First-principles data

1. Ba2FeTaO6 (space group Fm-3m): LAK (remark: not the ground state) magnetic moment 0.50 μB per atom
2. VPtGa (space group P-62m): r2SCAN magnetic moment 0.65 μB per atom
3. Mn3Ga2Al (space group Cmmm): LDA magnetic moment 1.20 μB per atom
4. AgNiTi2 (space group Fm-3m), at the lattice parameters of Sc2NiAg: SCAN magnetic moment 0.72 μB per atom
5. ZrCrCN (space group R3m): r2SCAN (remark: not the ground state) magnetic moment 0.68 μB per atom
6. Ni2Co2FeMn3 (space group C222): r2SCAN (remark: doubtful: it relaxed to a cell whose proportions differ from the given one's by over 8%) magnetic moment 2.31 μB per atom
7. PdIrBaO6 (space group P312), -2.4% (0001) biaxial strain: LAK magnetic moment 0.33 μB per atom
8. Ni8Co2FeMn (space group Fmm2): rev-vdW-DF2 magnetic moment 1.14 μB per atom
9. Mn2FeAl3 (space group P4/mmm): r2SCAN magnetic moment 1.00 μB per atom
10. Au2V (space group Immm): r2SCAN (remark: not the ground state; doubtful: it relaxed to a cell whose proportions differ from the given one's by over 8%) magnetic moment 0.73 μB per atom
11. Au2Ti (space group I4/mmm), +2.4% (100) biaxial strain: PBEsol+SOC magnetic moment 0.13 μB per atom
12. InNi2Pt3 (space group P4/mmm): LDA magnetic moment 0.00 μB per atom
13. Mn2ZrO6 (space group P-31m): HSE06 (remark: not the ground state) magnetic moment 0.67 μB per atom
14. RuNiMo (space group P-6m2), at the lattice parameters of MoNiCu: PBEsol magnetic moment 0.00 μB per atom
15. Al3Fe2 (space group I4/mmm): AM05 magnetic moment 0.05 μB per atom
16. VNbW2Te8 (space group Imm2): r2SCAN magnetic moment 0.16 μB per atom
17. V2PtS2Se4 (space group P3m1): rVV10+SOC magnetic moment 0.24 μB per atom
18. ZnCu2Hf3 (space group P4/mmm): LDA magnetic moment 0.00 μB per atom
19. CoFe2Rh6Zr3 (space group C2/m): r2SCAN (remark: not the ground state) magnetic moment 0.84 μB per atom
20. SnMn2S4 (space group Cmmm), sheared by +0.75% between the [010] and [100] axes: PBEsol magnetic moment 0.00 μB per atom
21. Fe2CoGe (space group P4/mmm): PBEsol+SOC magnetic moment 1.33 μB per atom [expt.: Fe2CoGe (F-43m): saturation moment per atom = 1.25 μB (polycrystal, 5 K, SQUID magnetometry at 5 T)]
22. L10 manganese aluminum, -1% axial strain in the [100] direction: PBEsol magnetic moment 1.14 μB per atom
23. VSe2 (space group R3m), at 2 GPa: LDA magnetic moment 0.13 μB per atom
24. CrWCl6 (space group R-3): MVS (remark: not the ground state) magnetic moment 0.07 μB per atom